DFT results

| formula | space group | case | theory | remark | result | experimental value |
|---|---|---|---|---|---|---|
| tetragonal YWO$_{4}$ | I4$_{1}$/a | - | r²SCAN | - | ΔH$_{f}$ -2.9 eV atom⁻¹ | - |
| tetragonal CdPb$_{4}$Se$_{5}$ | I4/mmm | fixed CdSn$_{4}$Se$_{5}$ cell | PET-OMat-S (machine-learned potential) | - | arithmetic mean of the Voigt and Reuss shear moduli 22.83 GPa; polycrystalline Young's modulus (Hill) 60.48 GPa; stiffness matrix element C11 87.97 GPa; stiffness matrix element C12 63.79 GPa; stiffness matrix element C13 18.91 GPa; stiffness matrix element C33 137.7 GPa | - |
| cubic PdSe$_{2}$ | Pa-3 | - | optPBE-vdW | - | incompressibility 81 GPa | - |
| rhombohedral Sc$_{4}$AuCu$_{2}$Zn | R-3m | - | PBEsol | - | volume 18 Å³ per atom | - |
| monoclinic CdGeI$_{4}$ | C2/m | - | evGW0@PBEsol | - | calculated bandgap energy 2.9 eV | - |
| KLi2InF6 | R-3 | - | r²SCAN | - | electron effective mass m* 0.73 m0 | - |
| double perovskite Sr2CoWO6 | I4/m | - | PBEsol | - | density of electronic states g(E) within roughly 0.2 eV on either side of the Fermi level 0.460 states/eV per atom; spin polarization near the Fermi level -99.07 %; maximum local spin moment 2.579 μB | Sr2CoWO6 (P21/c): ordered moment = 2.35 μB (powder, for Co, 4 K, neutron diffraction) |
| InSbS2 | R3m | +1.5% biaxial strain in the (0001) plane | r²SCAN-L | - | calculated minimum direct band gap 0.691 eV | - |
| tetragonal Ga$_{5}$N$_{4}$P | I-4m2 | under biaxial strain of +1% in the (001) plane | rSCAN | - | density of electronic states g(E) within roughly 0.2 eV on either side of the Fermi level 0.031 states/eV per atom | - |
| cubic MgScRhPt | F-43m | - | HSE12s | - | density of electronic states g(E) within roughly 0.4 eV on either side of the Fermi level 0.430 states/eV per atom | - |
| rhombohedral SrZnGe$_{2}$O$_{6}$ | R-3 | - | PBEsol | - | incompressibility 112 GPa | - |
| cubic ZnTiF$_{6}$ | Fm-3m | - | PBEsol | - | unit cell dimension a 7.766 Å; theoretical density 3.223 g/cm³; average nearest-neighbor distance 1.889 Å | - |
| CBrN | I4mm | - | optB88-vdW | doubtful | reciprocal of the direction-averaged inverse hole effective mass 1.510 m0 | - |
| monoclinic Cs$_{2}$H$_{2}$Te | C2/c | - | PBEsol | - | ΔH$_{f}$ -0.6 eV atom⁻¹ | - |
| CeRu2As2 | I4/mmm | on the lattice of CeRu2P2 | PBEsol | doubtful | density of electronic states g(E) within roughly 0.2 eV on either side of the Fermi level 0.941 states/eV per atom | - |
| orthorhombic HfSnS$_{2}$Te$_{2}$ | Imma | - | PET-MAD-S 1.6 (machine-learned potential) | - | ΔH$_{f}$ -0.8 eV atom⁻¹ | - |